DFT results

Task: estimate the HISS+SOC result for Hf2TiTe3H6 in Cm.
Answer: average volume per atom 13.2 Å³/atom

Q: What does MACE-MPA-0 (machine-learned potential) give for LaBiFeAlO6 in R3 (remark: not the ground state)?
A: The bulk elastic modulus is 137 GPa.

Q: What does r2SCAN give for hexagonal FrLuTe2 in P63/mmc, No. 194 (remark: without LO-TO splitting)?
A: The highest phonon wavenumber at q = 0 (without LO–TO splitting) is 154 1/cm.

Q: What does PET-OMat-S (machine-learned potential) give for tetragonal LiCuIn2Te4 in I-4, No. 82?
A: The highest zone-center phonon frequency of the computed cell is 323.1 1/cm and the CuInTe2–LiInTe2 mixing energy (I-42d endmembers as reference) is 4.495 meV/atom.

Q: What does MACE-MPA-0 (machine-learned potential) give for rhombohedral LuZnAsO in R-3m, No. 166?
A: The elastic tensor component C44 is 47.09 GPa, the isotropic Poisson ratio (VRH) is 0.320, the longitudinal sound speed in the polycrystalline material is 4.411 km s⁻¹, the polycrystalline transverse sound velocity is 2.268 km s⁻¹ and the Debye temperature (elastic) is 293.7 K.

Q: What does r2SCAN+D3(BJ) give for beta-GaS (under uniaxial strain of +2.25% in the [0001] direction)?
A: The theoretical minimum direct energy gap is 2.386 eV.
When unstrained GaS (P63/mmc) is measured, the smallest direct gap is 2.92 eV (modulated reflectance at room temperature).

Task: estimate the r2SCAN result for monoclinic ordered Ta0.5Nb0.5PtPd4 in C2/m, No. 12.
Answer: Nb–neighbour distance averaged over the 12 closest atoms 2.765 Å and Ta–neighbour distance averaged over the 12 closest atoms 2.761 Å

Task: estimate the PBEsol result for monoclinic ordered PbSnS1.5Se0.5 in Cm, No. 8.
Answer: average volume per atom 25.3 Å³/atom

Q: What does HISS give for tetragonal CaLa2GeN in P4/mmm, No. 123?
A: The density of states N(E) averaged over approximately E_F ± 0.2 eV is 0.313 states/eV per atom.

Q: What does DD-r2SCANH give for Janus SnSSe in P3m1 (+1% uniaxial strain along [11-20])?
A: The theoretical E_g is 1.72 eV.
As measured, SnSSe (alloy, P-3m1) has a band gap of 1.59 eV (nanostructure, diffuse reflectance).

Task: estimate the rVV10 result for monoclinic Ca2PbBr6 in C2/m, No. 12 ((001) biaxial strain, ε_∥ = +2.4%, ε_⊥ = 0) (remark: without LO-TO splitting).
Answer: highest phonon wavenumber at q = 0 (without LO–TO splitting) 214 1/cm

Q: What does HSE06 give for cubic MgRhAgGa in F-43m, No. 216?
A: The theoretical E_g is 0.00 eV.

Task: estimate the r2SCAN result for La2AuO2 in I4/mmm.
Answer: D_calc 7.925 g/cm³, average nearest-neighbour interatomic distance 2.599 Å, lattice parameter along the a axis 4.081 Å, lattice constant c 12.75 Å and mean La-site bond distance (CN = 4) 2.375 Å

Q: What does PBEsol give for monoclinic CdMgZnSSe2 in Cc, No. 9 (under uniaxial strain of -1.5% in the [010] direction)?
A: The strain energy per atom is 0.949 meV/atom and the tension-positive uniaxial stress is -0.837 GPa.

Task: estimate the LAK result for monoclinic K2Al2P2S in C2/m, No. 12.
Answer: theoretical minimum direct energy gap 2.962 eV

Task: estimate the PBEsol result for ZnV2O6 in Amm2 (+2% biaxial strain in the (001) plane).
Answer: strain energy per atom 5.790 meV/atom and average in-plane normal stress (+ tensile, − compressive) 3.124 GPa